Calculated properties

Formula & Space group & System & measured & Method & Remark & Result \\
\hline
Ti3VO6 & #148 & (11-26) slab & - & DFT (r2SCAN) & - & surface energy 1.50 J/m2 \\
ZrSiTe & #129 & - & - & DFT (r2SCAN) & - & formation energy -0.90 eV/atom \\
1T-MoS2 & P-3m1 & - & MoS2 (R3m): volume = 17.73 Å³/atom (diffraction) & r2SCAN+rVV10 & - & volume 17.9 Å³/atom \\
ScNiIn & #51 & - & - & DFT (r2SCAN) & - & volume 17.8 Å³/atom \\
Be2NiMnAl2O8 & #11 & (1 0 0) slab & - & r2SCAN+U & may be polar & surface energy 2.18 J/m2 \\
ScVC & C2/m & - & - & DFT (r2SCAN) & - & largest atomic moment 0.53 μB; magnetisation 0.00 T; size of the spin polarisation at Fermi level 0.00 %; lead of parallel spins over the best other order -7 meV per magnetic atom \\
Ba4Zn2O & P4/mmm & - & - & DFT (r2SCAN) & - & formation energy -0.87 eV/atom \\
ZrNiSn & #189 & - & - & DFT (r2SCAN) & - & energy of the cheapest swap of two unlike atoms 1.51 eV \\
PbB4O7 & Pmn21 & - & - & DFT (r2SCAN) & - & bulk modulus 159 GPa \\
MnThGeO6 & #149 & - & - & DFT (r2SCAN) & - & largest atomic moment 2.50 μB; magnetisation 0.00 T; lead of parallel spins over the best other order -2.4 meV per magnetic atom \\
BaIn2O4 & P21/c & - & band gap = 2.8 eV (monoclinic, powder, diffuse reflectance) & hybrid DFT (HSE06) & - & calculated band gap 2.80 eV \\
Hf3Zr3O10Se2 & #7 & - & - & hybrid DFT (HSE06) & - & calculated band gap 2.39 eV \\
Y3Pt4Ge6 & #11 & - & - & DFT (r2SCAN) & - & volume 19.0 Å³/atom \\
Zn8Ge3SiO16 & #81 & - & - & DFT (r2SCAN) & - & volume 11.9 Å³/atom \\
Ca2Ir & #225 & - & - & RPA on RPBE's orbitals, for r2SCAN+rVV10's lowest face & - & surface energy by the RPA 0.74 J/m² \\
InAlTeO6 & #149 & - & - & r2SCAN+rVV10 & - & volume 11.0 Å³/atom \\
PbICl & #129 & - & - & r2SCAN+rVV10 & - & volume 30.4 Å³/atom \\
Ce2Os3Si & #166 & - & - & DFT (r2SCAN) & - & formation energy -0.41 eV/atom \\
Nb4SiS4 & #140 & (1 1 0) slab & - & DFT (PBEsol) & - & work function 5.43 eV \\
SrLa3Ta2V2O12 & P1 & - & - & DFT (r2SCAN) & - & largest atomic moment 2.01 μB; magnetisation 0.00 T; lead of parallel spins over the best other order -4 meV per magnetic atom \\
Bi2NiO4 & P4/ncc & - & - & DFT (r2SCAN) & - & shear modulus 35 GPa; Young's modulus 90 GPa \\
NiSn & #12 & (0 1 0) slab, spin polarisation off & - & DFT (r2SCAN) & - & surface energy 1.13 J/m2 \\
antiperovskite Co3SnC & Pm-3m & - & - & DFT (r2SCAN) & - & shear modulus 104 GPa; Young's modulus 271 GPa \\
half-Heusler LiAlGe & - & - & volume = 17.81 Å³/atom (293 K, diffraction) & DFT (r2SCAN) & - & volume 17.7 Å³/atom \\
Rh3Cu2Al4 & #139 & (1 0 9) slab & - & DFT (r2SCAN) & - & surface energy 1.87 J/m2 \\
LiIr2Sn2Ge2 & #64 & - & - & DFT (r2SCAN) & - & volume 17.0 Å³/atom \\
BaH2S4 & #4 & (1 0 0) slab & - & HSE06, as a correction to r2SCAN+rVV10 & - & ionisation energy by HSE06 at the most stable face 5.30 eV; electron affinity by HSE06 2.93 eV \\
RbAuSe & #63 & - & - & hybrid DFT (HSE06) & - & calculated least direct gap 2.99 eV; calculated band gap with spin-orbit coupling 2.55 eV \\
Cs2Pt3Ge4 & #139 & - & - & r2SCAN+rVV10 & - & density 8.78 g/cm³; cohesive energy 4.36 eV/atom; states at Fermi level 0.465 per eV per atom \\
A15 Fe & Pm-3n & - & Fe (Im-3m): saturation magnetisation = 2.16 T (99.9% Fe); Fe (fcc, Fm-3m): ordered moment = 0.7 μB (for Fe, metastable fcc phase) & DFT (r2SCAN) & - & largest atomic moment 2.86 μB; magnetisation 2.61 T; size of the spin polarisation at Fermi level 71 %; lead of parallel spins over the best other order 241 meV per magnetic atom \\
LiRh3O6 & #12 & - & - & DFT (r2SCAN) & - & density 6.00 g/cm³; energy above competing phases 109 meV/atom; cohesive energy 4.54 eV/atom; states at Fermi level 0.57 per eV per atom \\
AgNi2CoO6 & #12 & - & - & r2SCAN+U+rVV10 & - & magnetic moment 0.00 μB/atom \\